formula; symmetry; case; method; remark; result; experimental value
bismuth monotelluride (BiTe); Fm-3m, cubic; -; WC; -; average volume per atom 32.7 Å3/atom; volume = 33.85 Å³/atom (diffraction)
Sn2MnSe3S3; Cm; -; DFT (LDA); -; magnetization M 0.32 μB/atom; -
C11b molybdenum digermanide; -; -; DFT (PBEsol); -; bulk modulus B 180 GPa; -
FeCoPd4Ni5; Cm; -; BEEF-vdW; -; "electronic DOS in a window of about ±0.4 eV centered on the Fermi energy 1.080 states/eV per atom; electron spin polarization in an energy window around E_F -63.04 %; largest atomic spin magnetic moment 2.917 μ_B"; -
TaW3Se7Te; P3m1, trigonal; -; HSE06+D3(BJ); -; theoretical band gap 0.00 eV; -
Rh6Pt; C2/m, monoclinic; -0.8% uniaxial strain along [010]; DFT (r2SCAN); -; "a 8.563 Å; length of lattice vector b 3.788 Å; lattice parameter c 6.060 Å; ρ_calc 13.87 g/cm^3; average nearest-neighbor distance 2.673 Å; minimum first-shell coordination distance d_min of Rh 2.668 Å"; -
IrSnSe4; P2/m, monoclinic; -; HSE06+D3(BJ); -; frequency of the lowest Γ-point optical mode (negative values denote imaginary frequencies) 91.85 1/cm; -
ordered KAlI0.5Br2.5; P1, triclinic; on the lattice of K2In2IBr5; DFT (PBEsol); -; "average nearest-neighbor distance 2.756 Å; mean Al-site bond distance (CN = 6) 2.907 Å"; -
Ag2CuAl3; P3m1, trigonal; -; PET-MAD-S 1.6 (machine-learned potential); -; average volume per atom 15.6 Å3/atom; -
Ba2RuCoO6; C2/m, monoclinic; on the lattice of Sr2RuCoO6; DFT (PBEsol); -; theoretical band gap 0.00 eV; -
MgAg2Sn; P4/mmm, tetragonal; -; PET-OMAD-S (machine-learned potential); without LO-TO splitting; highest optical phonon frequency at Γ 226 1/cm; -
TiW2CrCo8; P3m1, trigonal; -; DFT (r2SCAN); -; "electronic DOS in a window of about ±0.4 eV centered on the Fermi energy 1.072 states/eV per atom; electron spin polarization in an energy window around E_F -31.21 %; largest atomic spin magnetic moment 3.067 μ_B"; -
Au3GeS4; Pmn2_1, orthorhombic; -; hybrid DFT (HSE06); -; theoretical band gap 0.00 eV; -
Nb2Ni; P4/nmm, tetragonal; -; SevenNet-l3i5 (machine-learned potential); -; frequency of the lowest Γ-point optical mode (negative values denote imaginary frequencies) 77.77 1/cm; -
U2RuGa8; P4/mmm, tetragonal; -; DFT (LDA); "not the ground state; doubtful"; average volume per atom 17.3 Å3/atom; volume = 18.53 Å³/atom (diffraction)
Pb3SnS2Se2; Pmm2, orthorhombic; -; HSEsol; -; theoretical band gap 0.29 eV; -